Simulation summary

Within HISS, a 2D slab of AsP [P3m1, no. 156] (4 layers thick) is found to have a computed band gap of 0.6 eV. Measurements on bulk AsP (alloy, Cmce) find a band gap of 0.23 eV (FTIR absorption).

Within HSE06, MoRhPt [I4mm] is found to have a computed band gap of 0.0 eV.